With r2SCAN+D3(BJ), we obtain for C₁₀H₆S₂ [P-1, No. 2] (remark: doubtful) a harmonic mean of the directional hole effective masses of 2.819 mₑ.

Calculations on Mg₃La₃IrPd₂ [P-62m, No. 189] with N12 yield a volume per atom of 23.1 Å³/atom.

With DFT-r2SCAN, we obtain for Sc₄CoCu₂Ga [R-3m, No. 166] (ε_biax = +2.4% in the (10-10) plane) a volume per atom of 17.3 Å³/atom.

With DFT-PBEsol, we obtain for Ba₆NiAg [P-31c, No. 163] a near-Fermi-level density of states (DOS, window half-width ≈ 0.4 eV) of 0.968 states/eV per atom, a G_Hill of 7.17 GPa, a Young's modulus (Voigt–Reuss–Hill average) of 18.12 GPa, a single-crystal elastic constant C11 of 22.86 GPa, a single-crystal elastic constant C12 of 7.87 GPa and a single-crystal elastic constant C13 of 7.06 GPa.

With AM05, we obtain for NaSrZrBiO₆ [F-43m, No. 216] a theoretical min. direct gap of 1.515 eV.

Calculations on TaNbSSe₃ [P-3m1, No. 164] (at a pressure of 8 GPa) with HSE06+D3(BJ) yield a volume per atom of 18.1 Å³/atom.

With PET-OMat-S (machine-learned potential), we obtain for Ni₂Ag₂Sn₃ [Amm2, No. 38] a volume per atom of 19.5 Å³/atom.

Experimentally, ZnSnO3 (R3c) has a = 5.262, c = 14.003 Å (powder). Calculations on LN-type ZnSnO₃ with DFT-HSE06 yield an a-axis lattice constant of 5.274 angstrom, a lattice parameter c of 14.04 angstrom, a mass density of 6.836 g/cm^3, an average nearest-neighbour interatomic distance of 2.012 angstrom, a minimum first-shell distance around Sn of 2.040 angstrom and a longest Sn–X distance (X = first-shell neighbor) of 2.098 angstrom.

With PBEsol+DMFT, we obtain for TaRu₂P₂ [P-3m1, No. 164] a long-time d-shell moment in the paramagnet (maximum over sites) of 0.089 μ_B, a largest instantaneous d-shell magnetic moment of 1.442 μ_B and a mass enhancement factor of 1.077.

Calculations on Cd₇Cu [Cmmm, No. 65] with DFT-PBEsol yield a volume per atom of 19.8 Å³/atom.

As measured, Na3SbS4 (I-43m) has a = 7.191 Å (powder XRD). Calculations on Na3SbS4 [I-43m] with DFT-PBEsol yield an a-axis lattice constant of 7.112 angstrom, a mass density of 2.945 g/cm^3 and an average nearest-neighbour interatomic distance of 2.568 angstrom.

With DFT-PBEsol, we obtain for MnCu₄S₅ [I-4, No. 82] (ε_biax = -1% in the (001) plane) a volume per atom of 16.8 Å³/atom.

Calculations on NiAs-type PtBi [P6₃/mmc, No. 194] with HISS+SOC yield a near-Fermi-level density of states (DOS, window half-width ≈ 0.2 eV) of 0.408 states/eV per atom and an average electron speed at the Fermi level of 9.399 10⁵ m/s.

With MACE-MPA-0 (machine-learned potential), we obtain for Sr₂Rh₄NiBi₃ [P-4m2, No. 115] a G_Hill of 16.38 GPa, a Young's modulus (Voigt–Reuss–Hill average) of 45.73 GPa, a single-crystal elastic constant C11 of 92.98 GPa, a single-crystal elastic constant C12 of 49.85 GPa, a single-crystal elastic constant C13 of 73.47 GPa and a single-crystal elastic constant C33 of 102.4 GPa.

Calculations on RbIF [I4/mmm, No. 139] with DFT-PBEsol yield a harmonic mean of the directional hole effective masses of 1.145 mₑ.

With SevenNet-l3i5 (machine-learned potential), we obtain for Sc₂PdSb₃ [P-4m2, No. 115] (remark: doubtful: it relaxed to a cell whose proportions differ from the given one's by over 8%) a volume per atom of 22.5 Å³/atom.

Calculations on MgSnP₂O₈ [C2/m, No. 12] (ε_biax = -1% in the (010) plane) with DFT-PBEsol yield a theoretical energy band gap of 2.93 eV.

Calculations on TeBr3 [Cm] with rev-vdW-DF2 yield a theoretical energy band gap of 1.93 eV.

With DFT (LDA), we obtain for USb₂ [P4/nmm, No. 129] (uniaxial strain ε = +1.5% along [100]) a spectral reflectance at 589 nm of 54.45 %, a n(589 nm) of 3.681, an extinction coefficient at 589 nm of 3.226, a n(193 nm) of 1.322 and an extinction coefficient at 193 nm of 2.769.

Calculations on Cr4TlGa [P4/nmm] with PET-OMat-S (machine-learned potential) (remark: doubtful: it relaxed to a cell whose proportions differ from the given one's by over 8%) yield a lowest optical phonon frequency at Γ (imaginary shown as negative) of 39.08 cm⁻¹.

Calculations on Y₂RuZnC [P4/mmm, No. 123] (ε_biax = -2% in the (100) plane) with r2SCAN+rVV10+SOC yield a near-Fermi-level density of states (DOS, window half-width ≈ 0.2 eV) of 0.272 states/eV per atom.

With HSE06+D3, we obtain for GeBr₃ [R-3, No. 148] a theoretical min. direct gap of 3.934 eV.

Calculations on Y₄PdPtN₄ [Cmmm, No. 65] with DFT-r2SCAN yield a formation energy from the elements of -1.65 eV/atom.

Calculations on Mo4AuGeC2 [P-6m2] with r2SCAN+SOC yield a volume per atom of 13.6 Å³/atom.